Simulation summary

BiNiAsO5 (P-1, #2) / PBE+U / largest spin moment on one atom: 1.800 μB
LiFePO4 (Pnma) / r2SCAN meta-GGA / largest spin moment on one atom: 3.650 μB [expt.: ordered moment 3.8 μB (olivine, for Fe, neutron diffraction)]
Mn14Sr5B6C4 (Fmmm, #69) / DFT (PBE) / largest spin moment on one atom: 2.140 μB
KVO3 (potassium vanadium trioxide) (Pbcm, #57) / PBE+U / largest spin moment on one atom: 0.000 μB
Sn2MnK2O6 (C2221, #20) / PBE+U / largest spin moment on one atom: 4.570 μB
NiSr2TeO6 (I4/m, #87), +1% uniaxial deformation along [001] / r²SCAN+rVV10 (remark: not the ground state) / largest spin moment on one atom: 1.671 μB
WMn3O6 (R3, #146) / DFT (PBE) / largest spin moment on one atom: 4.565 μB [expt.: ordered moment 4.2 μB (Ni3TeO6-type, for Mn, 5 K, neutron powder diffraction)]
Fe7Cr5Y (Imm2, #44) / DFT (PBE) / largest spin moment on one atom: 1.970 μB
chromium(III) vanadate-III, -0.5% uniaxial deformation along [001] / PW91 / largest spin moment on one atom: 2.909 μB [expt.: unstrained CrVO4 (Cmcm): ordered moment 2.1 μB (powder, for Cr, 4.2 K, low-resolution neutron diffraction)]
YNi4In8 (I4/mmm) / DFT (PBE) / largest spin moment on one atom: 0.000 μB
Al9Co3Sc2 (Cmcm, #63) / DFT (PBE) / largest spin moment on one atom: 0.000 μB
ReMo3S8 (P-6m2, #187), (0001)-plane biaxial strain: +1.5% / PBE+D3(BJ) / largest spin moment on one atom: 0.341 μB / energy relative to the unstrained cell: 4.261 meV/atom / mean in-plane stress, positive in tension: 2.890 GPa
FeCs2O2 (Ibam, #72) / r2SCAN meta-GGA / largest spin moment on one atom: 3.510 μB
FeBi2ScO6 (R3, #146), applied [11-20]–[0001] shear of +4.5% / PBEsol0 (remark: not the ground state) / largest spin moment on one atom: 3.966 μB
RbCrSi3O8 (P-1) / PBE+U / largest spin moment on one atom: 2.900 μB
MnO (manganous oxide) (I-4m2, #119) / r²SCAN+rVV10 / largest spin moment on one atom: 3.659 μB [expt.: MnO (Fm-3m): ordered moment 4.8 μB (for Mn)]
AlRuBi2O6 (Fm-3m, #225) / r2SCAN meta-GGA (remark: doubtful) / largest spin moment on one atom: 0.865 μB
VNiAuF6 (P42nm, #102) / r2SCAN meta-GGA / largest spin moment on one atom: 1.900 μB
CrNbO4 (Cmmm), spins alternating (001) planes / DFT (PBE) / largest spin moment on one atom: 2.300 μB / energy relative to the ferromagnetic start: 4.39 meV per Cr atom
ZnPrSbO (P4/nmm, #129) / DFT-LDA / largest spin moment on one atom: 1.905 μB
Sr2CdCr2O7 (C2/c) / r2SCAN meta-GGA / largest spin moment on one atom: 1.870 μB
Au12NiLu (Fm-3c, #226) / DFT (PBE) / largest spin moment on one atom: 0.000 μB
Cr2ZnO2Se2 (Cm, #8), FM ordering / DFT (PBE) / largest spin moment on one atom: 3.287 μB
TlFeRbF6 (Imma, #74) / r2SCAN meta-GGA / largest spin moment on one atom: 4.240 μB